DFT results

As measured, Rb2PtC2 (P-3m1) has a volume of 26.08 Å³/atom (diffraction). With PET-OMat-S (machine-learned potential), we obtain for Rb2PtC2 in P-3m1 a volume of 27.1 Å³/atom.
With PBE, we obtain for a (11-20) slab of TiCu (~8 Å thick, outermost Ti replaced by Al) a work function of 4.34 eV.